First-principles data

| Compound | Space group | Case | measured | Functional | Remark | Result |
|---|---|---|---|---|---|---|
| Ag2Si2Sr | I4/mmm, No. 139 | biaxial ε∥ = +2%, (001) plane | - | revPBE | - | D(E) averaged from about 0.2 eV below to about 0.2 eV above EF 0.331 states/eV per atom; average in-plane stress (σxx + σyy)/2 (tensile > 0) 1.917 GPa |
| Ga3N8PSc4 | Pm, No. 6 | - | - | PBE | - | avg. NN distance at the P site (2 neighbors) 1.713 Å |
| SSeW | P-6m2, No. 187 | ordered P-6m2 structure with 0% unlike-atom pairs | - | PBE+D3(BJ) | - | atomic volume 19 Å³/atom |
| barium disulfide | I4/mmm, No. 139 | - | BaS2 (C2/c): volume 29.04 Å³/atom (diffraction) | MACE-MPA-0+D3(BJ) (machine-learned potential) | doubtful: it relaxed to a cell whose proportions differ from the given one's by over 8% | atomic volume 28 Å³/atom |